{"compound": "Al₅Ag₄Ca₂", "space_group": "Fmmm, No. 69", "system": "Sn dopant on an Al site (Sn_Al) (site 3 of 3), 1-in-15 replacement", "method": "PET-OMat-S (machine-learned potential)", "substitution energy E_sub [eV]": 0.17}
{"compound": "Ag₂TeS", "space_group": "Pc, No. 7", "system": "neutral missing Ag atom (V_Ag) (next to 3 Ag, 2 S and 1 Te), 32-atom supercell, referenced to the pure elements", "method": "DFT (PBEsol)", "defect formation enthalpy ΔH_f [eV]": 0.29}
{"compound": "AuCuRb₂I₆", "space_group": "I4/mmm, No. 139", "method": "TPSS", "remark": "doubtful: it includes the strain energy of another functional's geometry", "enthalpy of formation [eV per atom]": -0.74}
{"compound": "Si₃C₂Ge", "space_group": "P4̄m2, No. 115", "system": "neutral F interstitial (Fᵢ), 48-atom supercell, referenced to the pure elements", "method": "hybrid DFT (HSE06)", "remark": "doubtful: it includes the strain energy of another functional's geometry", "defect formation enthalpy ΔH_f [eV]": -1.77}
{"compound": "SrAs₂O₆", "space_group": "P6₃/mcm, No. 193", "method": "DFT (r2SCAN)", "volume [A^3/atom]": 12.5}
{"compound": "AgRuLa₂C", "space_group": "P4/mmm, No. 123", "system": "neutral La antisite on the Ru site (La_Ru), 30-atom supercell, referenced to the pure elements", "method": "r²SCAN+SOC", "remark": "doubtful: it includes the strain energy of another functional's geometry", "defect formation enthalpy ΔH_f [eV]": 3.39}
{"compound": "Pd₁₈W₂MgLi₃", "space_group": "I4mm, No. 107", "method": "MACE-MPA-0 (machine-learned potential)", "enthalpy of formation [eV per atom]": -0.26}
{"compound": "Cu₂PbO₂", "space_group": "I4₁/amd, No. 141", "method": "MACE-MPA-0 (machine-learned potential)", "volume [A^3/atom]": 15.4, "experiment": "Cu2PbO2 (C2/c): volume = 15.08 Å³/atom (diffraction)"}
{"compound": "TiVCoAl", "space_group": "F-43m", "system": "(110) surface, 4.2 Å film", "method": "DFT (PBEsol)", "electron work function [eV]": 4.29}
{"compound": "rock-salt scandium monoselenide", "space_group": "Fm3̄m, No. 225", "system": "(110) surface, 3.8 Å thick film", "method": "BEEF-vdW", "near-Fermi-level density of states (DOS, window half-width ≈ 0.2 eV) [states/eV per atom]": 1.125}
{"compound": "HfNbInC", "space_group": "P-3m1", "system": "(11-20) surface, 8.1 Å film", "method": "DFT (PBEsol)", "near-Fermi-level density of states (DOS, window half-width ≈ 0.2 eV) [states/eV per atom]": 0.667}
{"compound": "Co₆FeMn₅", "space_group": "Cmmm, No. 65", "system": "(010) surface, 11.9 Å thick film", "method": "r²SCAN+rVV10", "net spin moment [Bohr magnetons per atom]": 2.38}
{"compound": "BiAsSe₃", "space_group": "R3m, No. 160", "system": "atomically thin sheet, layer count 1", "method": "rVV10", "VBM depth below vacuum [eV]": 5.91}
{"compound": "AuAg₂Pd₅", "space_group": "Cmmm, No. 65", "method": "DFT (PBEsol)", "volume [A^3/atom]": 15.3}
{"compound": "Hg₂CdSTe₂", "space_group": "Imm2, No. 44", "system": "(100) surface, 11.2 Å thick film", "method": "SCAN+rVV10", "EA [eV]": 4.71}
{"compound": "ZnFe₂Hf₂", "space_group": "P4/mbm, No. 127", "system": "Cu dopant on a Fe site (Cu_Fe), 1-in-12 replacement", "method": "DFT (PBEsol)", "remark": "doubtful", "total magnetization of the cell [μ_B]": 1.106}
{"compound": "Zn₂Pt₉Hf", "space_group": "P4/mmm, No. 123", "system": "neutral Hf antisite on the Zn site (Hf_Zn), 24-atom host supercell", "method": "hybrid DFT (HSE06)", "near-Fermi-level density of states (DOS, window half-width ≈ 0.4 eV) [states/eV per atom]": 0.479}
{"compound": "ZnPtSr₂", "space_group": "P2₁/m, No. 11", "system": "(100) surface, 17.3 Å thick film", "method": "DFT (r2SCAN)", "electron work function [eV]": 2.98}
{"compound": "Ba2UCuO6", "space_group": "I4/m", "system": "(100) surface, 11.4 Å film", "method": "hybrid DFT (HSE06)", "net spin moment [Bohr magnetons per atom]": 0.10}
{"compound": "Ni₂YGe", "system": "thin (101̄0)-oriented layer, slab thickness of about 10 Å, indexed in the ordered cell, Ni atoms nearest the surface replaced with Pt", "method": "DFT (r2SCAN)", "near-Fermi-level density of states (DOS, window half-width ≈ 0.2 eV) [states/eV per atom]": 0.620}
{"compound": "Ga₂PSb", "space_group": "I4̄2d, No. 122", "system": "(110) surface, 16.3 Å thick film", "method": "mTASK", "VBM depth below vacuum [eV]": 4.99}
{"compound": "LaAu2GaSi", "space_group": "P4/nmm", "method": "TM", "near-Fermi-level density of states (DOS, window half-width ≈ 0.2 eV) [states/eV per atom]": 0.360}
{"compound": "Ni₂MoSi₃", "space_group": "R3m, No. 160", "system": "(112̄0) surface, 7.5 Å thick film", "method": "DFT (PBEsol)", "surface energy σ [J/m2]": 2.03}
{"compound": "BiAgBaSe₃", "space_group": "P2₁/m, No. 11", "system": "(010) surface, 4.3 Å thick film", "method": "hybrid DFT (HSE06)", "surface energy σ [J/m2]": 0.35}
{"compound": "HfV₂MgO₆", "space_group": "R3, No. 146", "system": "Ta dopant on a Hf site (Ta_Hf), 1-in-4 replacement", "method": "DFT (r2SCAN)", "unit cell dimension a [Å]": 5.152, "c [Å]": 13.96, "⟨d⟩ from the doped site to its 6 NNs [Å]": 2.008, "change in cell volume per atom [%]": 0.002}
{"compound": "Sn₂Co₄YGe₄", "space_group": "I4̄2m, No. 121", "system": "(001) surface, 8.3 Å thick film", "method": "DFT (r2SCAN)", "average nearest-neighbor distance [Å]": 2.382, "film thickness t from the outermost nuclear positions [Å]": 7.773, "closest atom–atom distance [Å]": 2.266}
{"compound": "TaNbW2Se8", "space_group": "P3m1", "system": "neutral Se vacancy (site 2 of 8), 36-atom cell, from the pure elements", "method": "rVV10", "defect formation enthalpy ΔH_f [eV]": 3.25}
{"compound": "FeCo₂Si", "space_group": "Fm3̄m, No. 225", "system": "Ru dopant on a Co site (Ru_Co), 1-in-16 replacement", "method": "DFT (PBEsol)", "remark": "doubtful", "total magnetization of the cell [μ_B]": 42.09}
{"compound": "ZrSrN₂", "space_group": "Imma, No. 74", "method": "DFT (PBEsol)", "enthalpy of formation [eV per atom]": -1.22}
{"compound": "SnNiPt₃Pd₃", "space_group": "Amm2, No. 38", "method": "LAK", "remark": "doubtful: the average over energy may be far from the value at the Fermi level itself, and can even change the other way", "near-Fermi-level density of states (DOS, window half-width ≈ 0.4 eV) [states/eV per atom]": 1.188}
{"compound": "Sc₂CF₂", "space_group": "P3̄m1, No. 164", "system": "atomically thin sheet, 2-layer stack", "method": "HSE12s", "EA [eV]": 3.38}
{"compound": "LuLi₃Br₆", "space_group": "C2, No. 5", "system": "neutral missing Br atom (V_Br) (site 2 of 3), 30-atom host supercell", "method": "DFT (PBEsol)", "total magnetization of the cell [μ_B]": 1, "largest local magnetic moment (spin contribution) [μ_B]": 0.142}